Simulation summary

r2SCAN+rVV10 predicts that LiCu2I3 (P3m1) has a computed bandgap of 1.98 eV.
DFT-HSE06 gives Cs₂PdAs₂ (Cmcm) a computed bandgap of 1.41 eV.
an optimally tuned hybrid gives cristobalite-type phosphorus oxynitride (I2₁2₁2₁) a computed bandgap of 8.20 eV.
DFT-HSE06 predicts that NaLi₃H₄ (Pm-3m) has a computed bandgap of 4.47 eV.
an optimally tuned hybrid with spin-orbit coupling gives CdI2-type germanium diiodide a computed bandgap of 2.59 eV. Measurements on it find a band gap of 2.59 eV (optical measurement).
DFT-r2SCAN predicts that Nd₄PO₄Cl (P-3m1) (remark: 4f levels left out) has a computed bandgap of 0.75 eV.
DFT-PBE gives BaLaS₂ (R-3m) a computed bandgap of 0.00 eV.
DFT-r2SCAN gives U₂N₂Te (P-3m1) a computed bandgap of 0.00 eV.
DFT-HSE06 predicts that yttrium oxytelluride (I4/mmm) has a computed bandgap of 1.64 eV.
DFT-HSE06 gives c-zirconia a computed bandgap of 5.00 eV. When ZrO2 (Fm-3m) is measured, the band gap is 5.8 eV (cubic fluorite, indirect).
HSE06+D3 gives CdIn2S4 (I-4) a computed bandgap of 2.60 eV. When CdIn2S4 (Fd-3m) is measured, the band gap is 2.35 eV (single crystal, room-temperature optical absorption).
r2SCAN+rVV10 predicts that BaSr₃CaPt₅ (Cmcm) has a computed bandgap of 0.00 eV.
DFT-HSE06 gives CsYZn₂Se₄ (C2/m) a computed bandgap of 3.14 eV.
DFT-r2SCAN predicts that Cd₃Sb₄O₁₂F₂ (R-3m) has a computed bandgap of 1.73 eV.
DFT-HSE06 predicts that r-BS (R-3m) has a computed bandgap of 3.26 eV. Experiment gives BS (R-3m) a band gap of 3.1 eV (rhombohedral layered r-BS, powder, 300 K, UV-visible absorption spectroscopy).
DFT-r2SCAN gives EuCu (Pm-3m) a computed bandgap of 0.00 eV.
DFT-r2SCAN gives CsTlF₂ (P2₁/m) a computed bandgap of 4.05 eV.
DFT-HSE06 gives Be4GaAsTe4 (R3m) a computed bandgap of 2.13 eV.
DFT-HSE06 gives SnAs₂O₇ (C2/c) a computed bandgap of 4.71 eV.
DFT-r2SCAN gives LiScTiO₄ (P4₁22) a computed bandgap of 3.32 eV.
DFT-r2SCAN predicts that Rb₂CaH₄ (I4/mmm) has a computed bandgap of 3.77 eV.
HSE06+D3 gives PbHg₂Cl₈ (C2/m) a computed bandgap of 2.31 eV.
BEEF-vdW predicts that HfZrGe₄ (P-1) has a computed bandgap of 0.00 eV.
optB86b-vdW gives GaAlPSe (R3m) a computed bandgap of 1.06 eV.
DFT-r2SCAN predicts that Cs₃PdH₅ (P4/mbm) has a computed bandgap of 2.55 eV.
DFT-r2SCAN gives EuPtSi (P2₁3) a computed bandgap of 0.00 eV.
DFT-r2SCAN gives potassium tetrafluoroborate (F-43m) a computed bandgap of 7.96 eV.
DFT-HSE06 predicts that kawazulite (Bi₂Te₂Se) has a computed bandgap of 0.76 eV. As measured, it has a band gap of 0.29 eV (maximum of Bi2Te3-Bi2Se3 alloy series, near this composition).
DD-r2SCANH with spin-orbit coupling gives Hg₂CdF₆ (I4/mmm) a computed bandgap of 4.95 eV.
GW (G0W0 from r2SCAN) predicts that MgBe₂O₃ (Cmc2₁) has a computed bandgap of 8.77 eV.
DFT-r2SCAN gives Li₃GdSb₂ (P-3m1) a computed bandgap of 0.20 eV.
r2SCAN+rVV10 predicts that Ba₂Pt (R-3m) has a computed bandgap of 0.00 eV.